KHS (Cmcm), (100) surface, 7.0 Å film / WC / computed band gap: 3.1 eV
orthorhombic SrSnO3 (Pnma), (001) surface, 5.7 Å film / hybrid DFT (HSE06) / surface energy: 1.1 J/m2
GaIn₂N₃ (C222₁), neutral Ga vacancy defect, simulation box of 24 atoms / DFT (r2SCAN) / net spin moment of the cell: 3 μB / largest spin moment on one atom: 0.680 μB
Ni₅PdFe₆ (Cmmm), neutral Fe vacancy defect (next to 4 Fe, 6 Ni and 2 Pd), 36-atom host supercell, chemical potentials taken from the elemental phases / GAM (remark: doubtful: it includes the strain energy of another functional's geometry) / formation energy: 2.2 eV
IrO2 (P42/mnm), Sr substituting for Ir, 1 in 8 / DFT (PBEsol) / substitution energy: -1.7 eV
PtMoHf₂Si₂ (Pmc2₁), (010) facet, d_slab = 15.4 Å / SCAN+rVV10 (remark: doubtful: it includes the strain energy of another functional's geometry) / surface energy: 2.6 J/m2
spinel In₂MgSe₄, substitutional Sb impurity at the Se site, 12.5% Sb doping / hybrid DFT (HSE06) / computed widest gap near the Fermi level: 0.564 eV / computed gap between filled and empty levels: 0.000 eV
AsP (P21/m) / HSE06+D3(BJ) / computed band gap: 0.0 eV [expt.: AsP (alloy, Cmce): band gap = 0.23 eV (FTIR absorption)]
Cu₂SrO₄ (I4₁/a), substitutional Pt impurity at the Cu site, site fraction 1/8 / hybrid DFT (HSE06) / computed widest gap near the Fermi level: 1.674 eV / computed gap between filled and empty levels: 1.674 eV / net spin moment of the cell: 1 μB / largest spin moment on one atom: 0.466 μB
CuFe₃Sc₂ (P6₃/mmc), (101̄0) facet, d_slab = 12.5 Å / hybrid DFT (HSE06) / density of states within about 0.2 eV of the Fermi level: 0.438 states/eV per atom / spin polarisation near the Fermi level: -11.65 % / largest spin moment on one atom: 3.135 μB
SnCaSe₂ (P4/mmm) / DFT (r2SCAN) / volume: 27 Å³/atom
ordered Y₂Se₂.₅Te₀.₅ (C2/m), neutral interstitial F atom, simulation box of 30 atoms / DFT (r2SCAN) / largest shift of a host atom: 0.622 Å
GaTa₄TeSe₃S₄ (R3m) / PET-MAD-S 1.6 (machine-learned potential) / shear modulus (Hill average): 27.10 GPa / Young's modulus (Hill average): 71.13 GPa / highest zone-centre vibration of the computed cell: 376.9 cm⁻¹ / Poisson's ratio (Hill average): 0.312 / longitudinal speed of sound in a polycrystal: 3.660 km/s / transverse speed of sound in a polycrystal: 1.911 km/s
MoP₂ (Cmc2₁) / MS-PBEl / density of states within about 0.2 eV of the Fermi level: 0.159 states/eV per atom
K3RbCd2Cl4Br4 (Amm2) / PET-OMAD-S+D3(BJ) (machine-learned potential) / formation energy: -1.7 eV/atom
Pb₇SnRu (P6̄) / DFT (r2SCAN) / volume: 28 Å³/atom